Computed values

alpha-quartz BeF2 (P3121)
functional: LDA
calculated electronic band gap: 8.46 eV

L12 YIn3
functional: vdW-DF-C09
calculated electronic band gap: 0.00 eV
measured: band gap = 0 eV (L1_2, a metal, no gap)

BaS3 (P-421m), -3% biaxial strain in the (110) plane, other dimensions held
functional: HSE06@PBE
calculated electronic band gap: 2.30 eV
measured: BaS3 (P-421m): band gap = 2.51 eV (nanostructure, diffuse reflectance)

Ca2Sb (I4/mmm)
functional: r2SCAN+D3(BJ)
remark: doubtful: so small a gap may close between the k-points
calculated electronic band gap: 0.06 eV